TaZrCN [R3m]
functional: AM05
atomic volume: 11.4 Å^3/atom

TaBiV2O10 [P4]
functional: SevenNet-l3i5 (machine-learned potential)
polycrystalline shear modulus in the Voigt-Reuss-Hill approximation: 39.90 GPa
Young's modulus (Voigt–Reuss–Hill average): 82.35 GPa
Voigt-Reuss-Hill Poisson ratio ν_VRH: 0.032
longitudinal acoustic velocity (polycrystalline average): 3.947 km/s
transverse elastic wave velocity in the polycrystal: 2.744 km/s
Debye characteristic temperature from elastic data: 363.4 K

scandium niobate [Pmn2_1], -3% uniaxial strain along [001]
functional: LDA
theoretical Eg: 2.41 eV
measured: unstrained ScNbO4 (monoclinic wolframite-type, P2/c): band gap = 4.8 eV (powder, UV-vis diffuse reflectance)

ordered AlAs0.6Sb0.4 [R3m]
functional: PBEsol
formation energy: -0.29 eV/atom

alpha-Bi2Pd [C2/m], started as P-1
functional: LDA
remark: doubtful: it includes the strain energy of another functional's geometry
total energy with respect to the C2/m structure: -0.12 meV/atom

B20 cobalt monogermanide [P2_13], at 2 GPa
functional: HSE06
theoretical Eg: 0.00 eV
measured: CoGe (P213) at ambient pressure: band gap = 0 eV (metallic, no gap)

Fe3CoNi8 [Pmmm]
functional: PBE
remark: doubtful: it includes the strain energy of another functional's geometry
formation energy: -0.06 eV/atom

GaAlAs2 [P3m1]
functional: GFN1-xTB (tight binding)
atomic volume: 22.8 Å^3/atom

CsCl-type LiAg [Pm-3m]
functional: PBE
density: 5.950 g cm⁻³
avg. NN distance rNN: 2.751 angstrom
length of lattice vector a: 3.176 angstrom
average Ag-site bond length (8 nearest neighbors): 2.751 angstrom
measured: density = 5.99 g/cm³ (CsCl type), a = 3.168 Å (X-ray diffraction)

R8 germanium
functional: LDA
DOS within ~0.2 eV of EF: 0.110 states/eV per atom

AgZn3 [P-6m2], +2.4% biaxial strain in the (0001) plane
functional: PBE+D4
mean in-plane normal stress in the tension-positive convention: 3.574 GPa

GeSi5 [I-4m2], at 2 GPa
functional: GFN1-xTB (tight binding)
remark: without LO-TO splitting
ω_max(Γ): 458 1/cm

SnC8Si [P1], P1 order with 80% unlike pairs
functional: r2SCAN
remark: doubtful: it includes the strain energy of another functional's geometry
ΔE vs. Cm order: 17.48 meV/atom

K2TiMoO6 [P4/mmm], at 5 GPa
functional: r2SCAN
relative volume variation: -2.651 %

PbSi3Ge4 [Amm2]
functional: SevenNet-0 (machine-learned potential)
remark: without LO-TO splitting
ω_max(Γ): 340 1/cm

yttrium(III) chloride [P6_3/m]
functional: PBEsol
atomic volume: 23.0 Å^3/atom
measured: YCl3 (C2/m): volume = 31.05 Å³/atom (diffraction)

TaNbC2 [P4/mmm], +1.5% uniaxial strain along [110]
functional: PET-OMat-S (machine-learned potential)
remark: without LO-TO splitting
ω_max(Γ): 576 1/cm

Os2B3C [Pmn21]
functional: PBE
DOS within ~0.4 eV of EF: 0.375 states/eV per atom

Ga2B2N3As [Pmm2]
functional: LDA
theoretical smallest direct gap: 1.396 eV

SnSi4Ge5 [R3m], -1.5% biaxial strain in the (10-10) plane
functional: PBEsol
c-axis lattice parameter: 48.36 angstrom
density: 4.463 g cm⁻³
avg. NN distance rNN: 2.392 angstrom
shortest Sn–neighbor distance in the first coordination shell: 2.526 angstrom
d_max from Sn to its first coordination shell: 2.604 angstrom
εzz (z normal to the (10-10) plane): 0.967 %

In4NP2Sb [P-4m2], +2.25% shear strain between [001] and [100]
functional: r2SCAN
theoretical Eg: 0.00 eV

TaSi4Ge5 [Cm]
functional: PBEsol
formation energy: 0.31 eV/atom

ScAl2As3 [P-6m2]
functional: r2SCAN
DOS within ~0.2 eV of EF: 0.170 states/eV per atom

GST-225 [Cm], +3% uniaxial strain along [001]
functional: MACE-MPA-0 (machine-learned potential)
ΔE vs. the undeformed cell: 3.329 meV/atom
longitudinal stress in uniaxial tension (+) or compression (−): 1.035 GPa